Calculated properties

Task: estimate the DFT-r2SCAN result for Cd2OS (Cmc21).
Answer: theoretical minimum direct band gap 0.594 eV

Q: What does TM give for a (110)-oriented PbSnSTe surface (P21/m) (11.0 Å thick film)?
A: The theoretical minimum direct band gap is 0.976 eV.

Q: What does DFT-r2SCAN give for a (10-10) slab of In3SbTe2 (IST) (P-3m1) (7.5 Å thick film)?
A: The theoretical minimum direct band gap is 0.457 eV.

Q: What does HISS give for the (001) surface of BaHfSe3 (Cmcm) (10.4 Å film)?
A: The theoretical minimum direct band gap is 2.430 eV.

Q: What does HSE12s+SOC give for a (100)-oriented Sr2HfS4 surface (Pbam) (7.3 Å thick film)?
A: The theoretical minimum direct band gap is 2.138 eV.

Q: What does DFT-HSE06 give for ordered PbSnSe0.5Te1.5 (C2/m)?
A: The theoretical minimum direct band gap is 0.565 eV.

Task: estimate the DFT (LDA) result for a (10-10)-oriented ordered PbSn2S1.5Se1.5 surface (P-3m1) (10.8 Å thick film).
Answer: theoretical minimum direct band gap 0.367 eV

Task: estimate the HSEsol result for a (001)-oriented SrPtH4 surface (Immm) (14.0 Å thick film).
Answer: theoretical minimum direct band gap 2.803 eV

Q: What does DFT-HSE06 give for a (10-10)-oriented K2Mg2Si2O7 surface (P-31m) (8.8 Å thick film)?
A: The theoretical minimum direct band gap is 4.672 eV.

Task: estimate the HISS+SOC result for a (110)-oriented ordered InSe0.5S0.5 surface (Pmn21) (7.6 Å thick film).
Answer: theoretical minimum direct band gap 1.669 eV

Q: What does HSE12 give for a (11-20) slab of BaNiO3 (barium nickelate) (P63mc) (8.4 Å thick film)?
A: The theoretical minimum direct band gap is 2.929 eV.

Q: What does HSE12s give for the (11-20) surface of CsYbS2 (R-3m) (4.0 Å film) (remark: 4f levels left out)?
A: The theoretical minimum direct band gap is 3.869 eV.

Task: estimate the GW (G0W0 from r²SCAN) result for a (100)-oriented Rb2TiCl4Br2 surface (I4/mmm) (3.6 Å thick film).
Answer: theoretical minimum direct band gap 6.033 eV

Task: estimate the HISS result for a (100)-oriented GaAl2N3 surface (I-4m2) (4.7 Å thick film).
Answer: theoretical minimum direct band gap 3.547 eV
When GaAl2N3 (alloy, P63mc) is measured, the band gap is 4.87 eV (film, optical transmittance and reflectance).

Q: What does DFT-HSE06 give for a (010) film of CaZrO3 (about 10 Å thick (on the ordered crystal's own axes))?
A: The theoretical minimum direct band gap is 2.750 eV.

Q: What does DFT-PBEsol give for the (100) surface of K3OBr (P4/mbm) (10.9 Å film)?
A: The theoretical minimum direct band gap is 0.721 eV.

Task: estimate the DFT-HSE06 result for a (010) slab of Li3TaO4 (lithium orthotantalate) (C2/m) (7.6 Å thick film).
Answer: theoretical minimum direct band gap 3.563 eV
Experiment gives bulk Li3TaO4 (alloy, Fm-3m) a smallest direct gap of 4.95 eV (diffuse reflectance).

Task: estimate the DFT-PBEsol result for the (11-20) surface of Ba2Zn2O2SeTe (P3m1) (6.3 Å film).
Answer: theoretical minimum direct band gap 2.202 eV

Q: What does DFT (LDA) give for CaLa2ZrO6 (R-3)?
A: The theoretical minimum direct band gap is 4.311 eV.

Q: What does DFT-PBEsol give for the (11-20) surface of MgBeZn2Te4 (P3m1) (4.2 Å film)?
A: The theoretical minimum direct band gap is 2.928 eV.

Task: estimate the DFT-PBEsol result for MgZn2S2Te (Imm2).
Answer: theoretical minimum direct band gap 1.219 eV

Q: What does TM give for a (010)-oriented Sn2BiSbSe5 surface (Cm) (11.7 Å thick film)?
A: The theoretical minimum direct band gap is 0.946 eV.

Q: What does DFT-HSE06 give for a (11-20)-cut slab of CdInSbSe (thickness t ≈ 9 Å (ordered-cell indices))?
A: The theoretical minimum direct band gap is 1.794 eV.

Task: estimate the HISS result for RbTlCdSe2 (C2/m).
Answer: theoretical minimum direct band gap 2.596 eV and directional harmonic mean hole mass ⟨1/mh*⟩⁻¹ 1.012 m_0

Task: estimate the HSE06+D3(BJ) result for a two-dimensional (2D) nanosheet of ThSe2Cl2 (C2/m) (N = 2 layers).
Answer: theoretical minimum direct band gap 2.479 eV and directional harmonic mean hole mass ⟨1/mh*⟩⁻¹ 4.521 m_0

Q: What does DFT-HSE06 give for a (010)-oriented CuAl2Se3I surface (Cm) (3.9 Å thick film)?
A: The theoretical minimum direct band gap is 3.169 eV.

Task: estimate the HISS result for Pb2Ti3O8 (C2/m).
Answer: theoretical minimum direct band gap 3.875 eV

Q: What does DFT-HSE06 give for a (100) slab of InP (indium phosphide) (P42/mnm) (7.2 Å thick film)?
A: The theoretical minimum direct band gap is 1.908 eV.
In experiments on bulk InP (F-43m), the band gap is 1.3 eV (300 K).

Q: What does sX-LDA give for a (110)-oriented SrCaHgP2 surface (Cmc21) (12.3 Å thick film)?
A: The theoretical minimum direct band gap is 0.998 eV.

Task: estimate the HLE17 result for In2AlAs3 (P63mc).
Answer: theoretical minimum direct band gap 0.448 eV

Q: What does DFT-r2SCAN give for a (100)-oriented ordered AlP0.4As0.6 surface (C2) (8.8 Å thick film)?
A: The theoretical minimum direct band gap is 0.727 eV.

Task: estimate the HISS result for LuSeO3F (P21/m).
Answer: theoretical minimum direct band gap 6.305 eV